Task: estimate the PBEsol+DMFT result for Mo3AsP2 (P-62c).
Answer: theoretical electronic band gap 0.0 eV

Task: estimate the HSE06 result for Ba2PbF6 (Immm) (+1.6% biaxial strain in the (010) plane, other dimensions held).
Answer: theoretical electronic band gap 6.3 eV

Q: What does PBEsol give for the In-Y-Zn-Al compound InY4Zn2Al (R-3m, #166)?
A: The ρ(300 K) is 55 μΩ cm.

Task: estimate the r2SCAN result for In3AlAsSb3 (Amm2).
Answer: E_f -0.3 eV per atom

Task: estimate the PET-OMat-S (machine-learned potential) result for the V-Nb compound VNb4 (C2/m, #12).
Answer: E_f 0.0 eV per atom

Q: What does r2SCAN give for HfZrN2O (I4mm, #107)?
A: The E_f is -2.5 eV per atom.

Task: estimate the AM05 result for the Sc-Zn-Ga compound Sc3Zn2Ga (P-3m1, #164).
Answer: V/N 18 Å^3/atom

Q: What does AM05 give for Au2ScBO4 (I-4, #82) (lattice fixed to that of Ag2ScBO4)?
A: The density of states N(E) averaged over approximately EF ± 0.2 eV is 0.266 states/eV per atom.

Q: What does r2SCAN give for Ag2TlPO4 (I-42m, #121)?
A: The conduction-band effective mass is 0.53 m0.

Q: What does PBEsol+D3 give for the Cs-Rb-Na-Bi compound CsRb2Na3Bi2 (R-3m, #166) (remark: doubtful: it includes the strain energy of another functional's geometry)?
A: The E_f is -0.3 eV per atom.

Q: What does LDA give for Li2PbGeCl6 (R3)?
A: The V/N is 21 Å^3/atom.

Task: estimate the MS0 result for the Pt-Zn-Ga compound Pt2ZnGa2 (P-3m1, #164).
Answer: E_f -0.6 eV per atom

Task: estimate the PBEsol result for CaRuGa2 (P4/mmm).
Answer: direction-averaged ρλ 18.05 10⁻¹⁶ Ω m², resistivity–mean free path product in the basal plane 18.15 10⁻¹⁶ Ω m², ρλ figure of merit for c-axis transport 17.86 10⁻¹⁶ Ω m², ν_VRH 0.247, vL (polycrystal) 5.051 km/s and transverse acoustic velocity vT in polycrystalline form 2.926 km/s

Q: What does DD-r2SCANH give for RbGaAsH (P3m1, #156) (lattice fixed to that of RbAlAsH)?
A: The theoretical electronic band gap is 1.9 eV.

Task: estimate the PBEsol result for InAl4P3As2 (R3m, #160).
Answer: transverse acoustic velocity vT in polycrystalline form 3.390 km/s and Debye temperature derived from elastic moduli 399.2 K

Task: estimate the SevenNet-l3i5 (machine-learned potential) result for AgIn3As2Se2 (P-4m2, #115).
Answer: V/N 29 Å^3/atom

Q: What does LDA give for CsLi2AsBr6 (R-3, #148)?
A: The conduction-band effective mass is 0.82 m0.

Task: estimate the PBEsol result for calcium magnesium sulfide (CaMgS2) (R-3m, #166).
Answer: V/N 20 Å^3/atom

Task: estimate the PBEsol result for the Zr-Ag-Zn compound ZrAgZn2 (Fm-3m, #225).
Answer: lowest optical phonon frequency at Γ (imaginary shown as negative) 128.1 cm-1, λep 0.477 and electron mean free path (EMFP) at room temperature 5.623 nm

Task: estimate the r2SCAN-L result for zinc platinum silicide (ZnPt2Si2) (C2/m, #12) (remark: doubtful: it includes the strain energy of another functional's geometry).
Answer: E_f -0.4 eV per atom

Q: What does PBEsol give for AgCu2SbS4 (I-42m, #121)?
A: The lattice constant a is 5.498 Å, the c-axis lattice parameter is 10.72 Å, the D_calc is 4.971 g/cm^3 and the average nearest-neighbour interatomic distance is 2.317 Å.

Q: What does r2SCAN give for V5Mo (P-3m1) (+2.4% biaxial strain in the (0001) plane, other dimensions held)?
A: The theoretical electronic band gap is 0.0 eV.

Task: estimate the LDA result for RbCsPtC2 (P3m1).
Answer: hole effective mass (harmonic mean over directions) 0.335 m0

Task: estimate the HSE06 result for tantalum niobium ruthenium nitride (TaNb2Ru2N5) (P3m1, #156).
Answer: theoretical electronic band gap 0.0 eV

Q: What does WC give for MgCu2S2Se (I-4m2, #119)?
A: The V/N is 20 Å^3/atom.

Task: estimate the SOGGA result for the Y-Ag-Al compound Y4AgAl3 (Pmmm, #47).
Answer: density of states N(E) averaged over approximately EF ± 0.2 eV 0.644 states/eV per atom

Q: What does PBEsol give for Ba3As2P4N8O6 (P-1)?
A: The static dielectric constant κ is 13.

Q: What does LDA give for rock-salt zirconium nitride (under uniaxial strain of -3% in the [111] direction)?
A: The V/N is 11 Å^3/atom.
Experiment gives unstrained ZrN (Fm-3m) a volume of 11.99 Å³/atom (diffraction).

Task: estimate the HISS result for TiNbCoAl5 (P4/mmm).
Answer: density of states N(E) averaged over approximately EF ± 0.2 eV 0.390 states/eV per atom

Task: estimate the WC result for sodium strontium lead chloride (Na2SrPbCl6) (R3, #146).
Answer: conduction-band effective mass 1.30 m0

Task: estimate the PBEsol result for LSO (I41/amd, #141).
Answer: lowest optical phonon frequency at Γ (imaginary shown as negative) 43.84 cm-1, direction-averaged lattice contribution to the thermal conductivity at room temperature 6.079 W/m·K, phonon thermal conductivity κph in the plane normal to c at room temperature 7.025 W/m·K and Tr(κL)/3 at room temperature with zero isotopic mass variance 6.085 W/m·K
Experiment gives Lu2SiO5 (monoclinic C, C2/c) a thermal conductivity of 5.3 W/(m K) (single crystal).

Q: What does r2SCAN give for chalcopyrite CuInS2 (I-42d) (+1.5% biaxial strain in the (001) plane)?
A: The theoretical lowest direct band-gap energy E_dir is 0.285 eV.
When unstrained CuInS2 (I-42d) is measured, the band gap is 1.55 eV (bulk).